Calculated properties

## wurtzite-derived Zn$_{2}$PN$_{3}$
vdW-DF-cx results
theoretical bandgap: 2.7 eV
observed: band gap 4.2 eV (powder, N K-edge X-ray emission and absorption spectroscopy)